First-principles data

Q: What does HSE06@PBE give for InGa3O6 in Cm (uniaxial strain ε = +2.25% along [010])?
A: The theoretical smallest direct gap is 3.187 eV.
When In0.5Ga1.5O3 (alloy, monoclinic beta-Ga2O3 type (dominant), C2/m) is measured, the band gap is 4.55 eV (film).

Task: estimate the SevenNet-l3i5+D3(BJ) (machine-learned potential) result for tungsten disulfide in P6_3/mmc.
Answer: shear modulus (Hill average) 28.60 GPa, Young's modulus (Hill average) 73.45 GPa, elastic constant C11 205.0 GPa, elastic constant C12 92.07 GPa, elastic constant C13 10.97 GPa and elastic constant C33 43.80 GPa
Experiment gives WS2 (P63/mmc) a Young's modulus of 302.4 GPa (monolayer).

Q: What does MACE-MPA-0 (machine-learned potential) give for ZrTaC2 in R-3m (+2% uniaxial strain along [0001])?
A: The energy relative to the unstrained cell is 7.411 meV/atom and the uniaxial stress, positive in tension is 9.793 GPa.

Task: estimate the PBE result for TaNbS5 in Pmn2_1.
Answer: energy of formation -0.72 eV per atom

Q: What does SevenNet-l3i5 (machine-learned potential) give for SnTiO2 in R-3m?
A: The lowest optical phonon at the zone centre (negative if imaginary) is -158.9 cm⁻¹.

Task: estimate the PET-MAD-S 1.6+D3(BJ) (machine-learned potential) result for HfPdSi in Pnma (at 10 GPa).
Answer: lowest optical phonon at the zone centre (negative if imaginary) 119.0 cm⁻¹

Q: What does PBEsol give for CdZn7O8 in Amm2?
A: The mean electron mass is 0.08 electron masses.

Task: estimate the PBE result for Cu3S2Se in P-6m2 (remark: doubtful: it includes the strain energy of another functional's geometry).
Answer: energy of formation -0.16 eV per atom

Task: estimate the PBEsol result for GdLaRu4Si4 in Cmmm (+0.5% (010) biaxial strain).
Answer: lattice constant a 5.935 Å, lattice constant b 9.640 Å, lattice constant c 5.933 Å, density 7.953 g/cm³, mean distance to the nearest neighbour 2.536 Å and shortest distance from Ru to its first shell of neighbours 2.369 Å

Q: What does PBE give for BaCuGaH6 in F-43m?
A: The volume is 12.0 Å³ per atom.

Q: What does PBEsol give for LiGaSTe in R3m?
A: The theoretical band gap is 1.41 eV.

Q: What does GFN1-xTB (tight binding) give for TiMo2SnS8 in C2/m (uniaxial strain ε = +1.5% along [100]) (remark: doubtful: it relaxed to a cell whose proportions differ from the given one's by over 8%)?
A: The density of states within about 0.4 eV of the Fermi level is 0.686 states/eV per atom, the energy relative to the unstrained cell is 0.932 meV/atom and the uniaxial stress, positive in tension is 0.751 GPa.

Q: What does PBEsol give for theta-alumina?
A: The theoretical smallest direct gap is 5.039 eV.
Experiment gives Al2O3 (sapphire, R-3c) a band gap of 9.0 eV.

Q: What does LDA give for hafnium germanate in P-42_1m (remark: doubtful: it includes the strain energy of another functional's geometry)?
A: The energy of formation is -2.83 eV per atom.

Q: What does PBEsol give for a sheet of CuCrO4 (remark: doubtful)?
A: The net moment is 0.04 μB per atom.

Task: estimate the HSE06@PBE result for rubidium auride in Pm-3m (+0.75% (001) biaxial strain).
Answer: theoretical band gap 0.50 eV